Computed values

GGA-PBEsol predicts that B1 titanium(IV) carbide has an atomic volume of 9.9 Å³/atom. Measurements on it find a volume of 10.13 Å³/atom (diffraction).
GGA-PBE gives BaSrRu₂O₆ [P4/mmm] (-1% uniaxial strain along [110]) an atomic volume of 12.8 Å³/atom.
GFN1-xTB (tight binding) gives GeSi₂N₄ [Pm] (-3% uniaxial strain along [010]) an atomic volume of 11.6 Å³/atom.
AM05 predicts that Bi₂RuFeO₆ [C2/m] (at 1.5 GPa) has an atomic volume of 12.0 Å³/atom.
SevenNet-0 (machine-learned potential) predicts that LiMg₅O₃F₅ [R3m] has an atomic volume of 11.3 Å³/atom.
MACE-MPA-0 (machine-learned potential) gives PtNiSi₂ [Pmn2₁] an atomic volume of 13.8 Å³/atom.
PET-OMat-S (machine-learned potential) predicts that CaHfPd10 [P6/mmm] has an atomic volume of 17.7 Å³/atom.
r²SCAN predicts that SnTiO₂Se [Pmm2] (remark: doubtful: it relaxed to a cell whose proportions differ from the given one's by over 8%) has an atomic volume of 18.4 Å³/atom.
GGA-PBE predicts that GaFeO₃ [R3̄] has an atomic volume of 10.3 Å³/atom.
GFN1-xTB (tight binding) gives SnGe3 [P63mc] (+1% biaxial strain in the (0001) plane) an atomic volume of 26.5 Å³/atom.
r²SCAN+D3(BJ) predicts that NbTi3Si4 [Pmmm] has an atomic volume of 14.4 Å³/atom.
DFT-LDA gives Cs₂ScTlCl₆ [Fm3̄m] (+1.6% biaxial strain in the (001) plane) an atomic volume of 31.7 Å³/atom.
MACE-MPA-0 (machine-learned potential) predicts that double perovskite Ba₂ZnMoO₆ (-0.75% biaxial strain in the (001) plane) has an atomic volume of 13.9 Å³/atom.
GGA-PBEsol predicts that 4H-metallic silver [P6₃/mmc] (started as P63/mmc) has an atomic volume of 16.7 Å³/atom. Experiment gives it a volume of 18.04 Å³/atom (diffraction).
DFT-LDA predicts that TaNbCN [R3m] (+3% biaxial strain in the (11-20) plane) has an atomic volume of 11.1 Å³/atom.
GGA-PBEsol gives In₂O₃ (diindium trioxide) [C2/m] (-1% biaxial strain in the (100) plane) an atomic volume of 13.1 Å³/atom. Experiment gives unstrained In2O3 (R-3c) a volume of 12.61 Å³/atom (diffraction).
PET-MAD-S 1.6 (machine-learned potential) gives In₃PAsSb [P3m1] an atomic volume of 29.5 Å³/atom.
r²SCAN predicts that Lu₂TaNbO₈ [Immm] has an atomic volume of 12.9 Å³/atom.
rev-vdW-DF2 gives CdGeSb₂Te₅ [P3m1] (-1.5% biaxial strain in the (0001) plane) an atomic volume of 29.9 Å³/atom.
GGA-PBE gives Sc₂Ni₂Sn [P4/mbm] (+0.75% uniaxial strain along [001]) an atomic volume of 17.3 Å³/atom. As measured, unstrained Sc2Ni2Sn (P4/mbm) has a volume of 17.00 Å³/atom (diffraction).
PBEsol+U gives MgZnO2 [Pmm2] an atomic volume of 11.9 Å³/atom.
PBE+D3 predicts that Rb₆BiAs [P4/mmm] (at 6 GPa) has an atomic volume of 31.7 Å³/atom.
PET-OMat-S+D3(BJ) (machine-learned potential) gives GaAlN₂ [Pm] (+0.75% biaxial strain in the (100) plane) an atomic volume of 8.9 Å³/atom.
MACE-MPA-0 (machine-learned potential) gives FeNiO₂ [P4/mmm] (-0.75% biaxial strain in the (001) plane) an atomic volume of 10.2 Å³/atom.
r²SCAN predicts that TaNbC [P3m1] (+1.5% biaxial strain in the (10-10) plane) has an atomic volume of 14.2 Å³/atom.
PBEsol+U gives MgPbHfTiO6 [F-43m] an atomic volume of 12.6 Å³/atom.
DFT-LDA gives Co₃Pd₃Sb₂ [P4mm] an atomic volume of 13.7 Å³/atom.
vdW-DF-cx gives VSSe [P6̄m2] (spins ferromagnetic) an atomic volume of 18.0 Å³/atom.
MACE-MPA-0 (machine-learned potential) predicts that Zr₂RhAuSn₂ [R3m] has an atomic volume of 22.3 Å³/atom.
revPBE predicts that Hf₂Au [I4/mmm] (+4.5% biaxial strain in the (001) plane) has an atomic volume of 21.3 Å³/atom. Experiment gives unstrained Hf2Au (I4/mmm) a volume of 20.19 Å³/atom (diffraction).
GGA-PBEsol predicts that Ni₅Pd [P3̄m1] has an atomic volume of 11.3 Å³/atom.
r²SCAN predicts that Cs₂PtCl₃F₃ [Fmm2] has an atomic volume of 26.2 Å³/atom.